Calculated properties

## Ni3B2 (space group P4/mbm), at a pressure of 6 GPa
PET-OMat-S (machine-learned potential) results
volume: 8.3 Å³ per atom

## Na2HfCl4Br2 (space group C2/m)
hybrid DFT (HSE06) results
volume: 32.0 Å³ per atom

## ScSiS3 (space group P-31m)
r²SCAN+D3(BJ) results
volume: 21.2 Å³ per atom

## HfPo (space group P6_3/mmc)
WC results
volume: 25.4 Å³ per atom
measured: volume 23.95 Å³/atom (diffraction)

## Ge3SiC4 (space group P-6m2)
rev-vdW-DF2 results
volume: 15.2 Å³ per atom

## MgSc3Ni2 (space group P4/mmm)
PET-OMat-S (machine-learned potential) results
volume: 18.5 Å³ per atom

## La4Ni6Pt2SiGe7 (space group I-42m)
SG4 results
volume: 17.0 Å³ per atom

## ScZr2Au3Al3 (space group Amm2), biaxial ε∥ = -1%, (001) plane
hybrid DFT (HSE06) results
volume: 18.3 Å³ per atom